Calculated properties

In the lab, PbTe (Fm-3m) shows a volume of 33.90 Å³/atom (diffraction).
Task: estimate the GFN1-xTB (tight binding) result for rock-salt PbTe (space group Fm-3m).
Answer: average volume per atom 30 Å^3/atom